DFT results

Al3Cu26PtSc6 [#115] / DFT (r2SCAN) / bulk elastic modulus 139 GPa
ZnGeSe3 [P2221] / DFT (r2SCAN) / bulk elastic modulus 37 GPa
Al3GaTe6 [#2] / DFT (r2SCAN) / bulk elastic modulus 12 GPa
Li6InN3 [C2/m] / DFT (r2SCAN) / bulk elastic modulus 80 GPa
Ti3Hf6Sc3AsTe23 [#157] / DFT (r2SCAN) / bulk elastic modulus 24 GPa
Ir2CdS4 [#227] / DFT (r2SCAN) / bulk elastic modulus 120 GPa
MnTaSi [#62] / DFT (r2SCAN) / bulk elastic modulus 210 GPa
Al4InZnAs5Te [#26] / DFT (r2SCAN) / bulk elastic modulus 67 GPa
AlBeLuO4 [#62] / DFT (r2SCAN) / bulk elastic modulus 199 GPa
GaAsO4 [Imma] / r2SCAN+rVV10 / bulk elastic modulus 116 GPa
filled skutterudite Co4LaP12 / DFT (r2SCAN) / bulk elastic modulus 153 GPa
Pd9Rb3Ge4Si2 [#8] / DFT (r2SCAN) / bulk elastic modulus 90 GPa
TaIrAs [Pnma] / DFT (r2SCAN) / bulk elastic modulus 234 GPa
ZnIrOsNb [#216] / DFT (r2SCAN) / bulk elastic modulus 267 GPa
AlBeAu [#216] / DFT (r2SCAN) / bulk elastic modulus 116 GPa
Al12W [#204] / DFT (r2SCAN) / bulk elastic modulus 96 GPa
La3NTe [#62] / DFT-PBEsol / bulk elastic modulus 57 GPa
ScGeH3CO3 [#148] / r2SCAN+D4 / bulk elastic modulus 26 GPa
AlMgSi10BO24 [#1] / DFT (r2SCAN) / bulk elastic modulus 49 GPa
Ta3MnO6 [#12] / DFT (r2SCAN) / bulk elastic modulus 212 GPa
Li3Hf6N8 [P-3m1] / DFT (r2SCAN) / bulk elastic modulus 176 GPa
Ir2AgSn [Fm-3m] / DFT (r2SCAN) / bulk elastic modulus 214 GPa
CaPoO3 [#148] / DFT (r2SCAN) / bulk elastic modulus 66 GPa
Nb13N16 [#223] / DFT (r2SCAN) / bulk elastic modulus 283 GPa
TaScC2 [#141] / DFT (r2SCAN) / bulk elastic modulus 250 GPa
HfO2 [C2/m] / DFT (r2SCAN) / bulk elastic modulus 183 GPa [experiment: HfO2 (PbCl2 type, Pnma): bulk modulus 340 GPa]
ZrOSe [#129] / r2SCAN+rVV10 / bulk elastic modulus 156 GPa
V2InO4 [#141] / DFT (r2SCAN) / bulk elastic modulus 183 GPa
GaSiTe [R-3m] / r2SCAN+rVV10 / bulk elastic modulus 35 GPa
Hf3N4 [#11] / DFT (r2SCAN) / bulk elastic modulus 165 GPa [experiment: Hf3N4 (I-43d): bulk modulus 227 GPa (powder, compression measurements)]
Au3Cu2 [#213] / DFT (r2SCAN) / bulk elastic modulus 156 GPa
Zr5Si3O [#193] / DFT (r2SCAN) / bulk elastic modulus 158 GPa